Simulation summary

Q: What does DFT (PBEsol) give for La2Ti2O7 (space group C2/m)?
A: The calculated band gap is 4.1 eV.
Measurements on La2Ti2O7 (monoclinic perovskite, P21) find a band gap of 3.8 eV.

Q: What does r2SCAN meta-GGA give for IrC (space group P63/mmc, no. 194) (remark: without LO-TO splitting)?
A: The ω_max(Γ) is 116 cm⁻¹.

Q: What does DFT (PBEsol) give for Co2Ag3 (space group R-3m, no. 166)?
A: The shear sound speed (polycrystalline) is 2.271 km s⁻¹ and the elastic Debye temperature θD is 312.5 K.

Task: estimate the r2SCAN meta-GGA result for ordered Cs0.5K0.5InPb (space group P4mm, no. 99) ([100]–[001] shear strain: +2.25%) (remark: doubtful).
Answer: N(E) within ~0.2 eV of EF 0.176 states/eV per atom

Task: estimate the HSE06 hybrid DFT result for La2Ni2Al (space group Immm, no. 71) (remark: without LO-TO splitting).
Answer: ω_max(Γ) 262 cm⁻¹

Q: What does PBEsol+DMFT give for MoCo (space group P4/mmm, no. 123)?
A: The maximum long-time d-shell magnetic moment in the paramagnetic phase is 0.172 Bohr magnetons, the highest instantaneous on-site magnetic moment of the d electrons is 1.751 Bohr magnetons and the mass enhancement factor is 1.348.

Task: estimate the HSE06 hybrid DFT result for VAu (space group P4/nmm, no. 129).
Answer: magnetization M 0.6 Bohr magnetons per atom

Q: What does evGW0@r²SCAN give for Sr2InTaO6 (space group Fm-3m, no. 225) (lattice fixed to that of Sr2FeTaO6)?
A: The calculated lowest direct band-gap energy E_dir is 6.969 eV.
Experiment gives unstrained Sr2InTaO6 (P21/c) a band gap of 3.84 eV (powder, diffuse reflectance).

Task: estimate the r2SCAN meta-GGA result for HfVW (space group P4/nmm, no. 129).
Answer: cell volume per atom 17 A^3/atom

Q: What does DFT (PBEsol) give for Ti2SiN (space group R-3m, no. 166)?
A: The second-order elastic constant C13 is 124.1 GPa, the second-order elastic constant C33 is 345.9 GPa, the second-order elastic constant C44 is 32.25 GPa, the polycrystalline Poisson's ratio ν (Hill average) is 0.369, the longitudinal wave speed cL in a polycrystal is 7.375 km s⁻¹ and the shear sound speed (polycrystalline) is 3.358 km s⁻¹.

Task: estimate the r2SCAN meta-GGA result for Mn2RuC6As6 (space group P-31m, no. 162) (remark: doubtful: two programs disagree under PBEsol).
Answer: maximum local spin moment 4.348 Bohr magnetons

Task: estimate the PBEsol on HSE06 bands + SOC result for LiAgS (space group F-43m, no. 216).
Answer: direction-averaged μe at 300 K 250.6 cm2/V·s and direction-averaged hole drift mobility at 300 K 31.26 cm2/V·s